DFT results

When hexagonal IrOsTaSi (space group P63mc, hexagonal) is calculated with DFT (r2SCAN), the crystal density is 16.03 g/cm3, the energy relative to competing phases is 154 meV per atom, the crystal binding energy relative to isolated atoms is 7.47 eV/atom and the density of states at the Fermi level is 0.65 per eV per atom.
We ran r2SCAN+rVV10 on triclinic ordered Hf2Ta0.5Nb1.5O9 (space group P1, triclinic) and found that its formation energy is -3.40 eV/atom.
When tetragonal OsCr2O6 (space group P42/mnm, tetragonal) is calculated with DFT (r2SCAN), the highest magnetic moment on any atom is 2.19 μ_B, the spontaneous magnetization is 0.00 T, the abs((N_↑ − N_↓)/(N_↑ + N_↓)) at EF is 0.0 % and the energy of the lowest non-ferromagnetic order relative to the ferromagnetic state is -82 meV per magnetic atom.
When rhombohedral Fe5NaO8 (space group R3m, rhombohedral) is calculated with DFT (r2SCAN), the highest magnetic moment on any atom is 3.83 μ_B, the spontaneous magnetization is 0.77 T and the energy of the lowest non-ferromagnetic order relative to the ferromagnetic state is -273 meV per magnetic atom.
When rhombohedral FeNaO3 (space group R-3, rhombohedral) is calculated with DFT (PBE), the crystal density is 3.71 g/cm3, the energy relative to competing phases is -14 meV per atom and the crystal binding energy relative to isolated atoms is 4.42 eV/atom.
We ran r2SCAN+U on monoclinic NiZnLiF6 (space group Pc, monoclinic) and found that its mean atomic volume is 10.6 Å³ per atom.
When cubic iron(III) fluoride (space group Pm-3m, cubic) is calculated with r2SCAN+U, the crystal density is 3.27 g/cm3 and the energy relative to competing phases is 9 meV per atom. In the lab, FeF3 (R-3c) shows a density of 3.52 g/cm³ (293 K).
When TlCoF6 (space group Fm-3m) is calculated with hybrid DFT (HSE06), the computed minimum vertical gap between the valence and conduction bands is 3.82 eV and the crystal density is 4.68 g/cm3.
We ran DFT (r2SCAN) on tetragonal YGdB4C4 (space group I422, tetragonal) and found that its crystal density is 5.41 g/cm3, its energy relative to competing phases is 12 meV per atom, its crystal binding energy relative to isolated atoms is 6.85 eV/atom and its density of states at the Fermi level is 0.15 per eV per atom.
We ran DFT (r2SCAN) on Ca2Co4GaSi3 (space group P4mm) and found that its incompressibility is 111 GPa.
We ran r2SCAN+U+rVV10 on triclinic titanium tribromide (space group P-1, triclinic) (remark: the magnetic order is undecided) and found that its highest magnetic moment on any atom is 0.89 μ_B, its spontaneous magnetization is 0.10 T and its energy of the lowest non-ferromagnetic order relative to the ferromagnetic state is 0.0 meV per magnetic atom.
When tetragonal Ba2Na2OTe2 (space group I4/mmm, tetragonal) is calculated with hybrid DFT (HSE06), the computed minimum vertical gap between the valence and conduction bands is 2.59 eV.
When LiMnO2 (space group I41/a) is calculated with DFT (r2SCAN), the formation energy is -2.16 eV/atom. In the lab, LiMnO2 (Pmmn) shows a formation enthalpy of -839.4 kJ/mol, or -2.175 eV/atom (powder, 300 K).
We ran an optimally tuned hybrid (PBE-based, with a spin-orbit correction) on MgHgO2 (space group R-3m) and found that its offset of the lowest direct gap above the band gap, calculated with the optimally tuned hybrid is 0.52 eV.
We ran DFT (PBEsol) on orthorhombic Rh3BaP3 (space group Fmmm, orthorhombic) and found that its net magnetic moment μ is 0.00 μB per atom.
We ran r2SCANh on triclinic HfLu2CaO6 (space group P-1, triclinic) and found that its computed minimum vertical gap between the valence and conduction bands is 6.33 eV, its computed Eg (with SOC) is 6.23 eV, its crystal density is 8.60 g/cm3 and its energy relative to competing phases is 53 meV per atom.